Q: What does LDA give for Ga2LaO6Y (#123) (at 12 gigapascals)?
A: The cell volume per atom is 10.5 Å^3/atom.

Q: What does MACE-MPA-0+D3(BJ) (machine-learned potential) give for N3Sc2Y (#12) (+1% (001) biaxial strain)?
A: The cell volume per atom is 12.6 Å^3/atom.

Task: estimate the MS2 result for wurtzite InN (#186).
Answer: cell volume per atom 15.5 Å^3/atom
Experimentally, it has a volume of 15.39 Å³/atom (diffraction).

Task: estimate the r²SCAN result for Ni2SrTiZn (#38) (+1% (001) biaxial strain).
Answer: cell volume per atom 18.6 Å^3/atom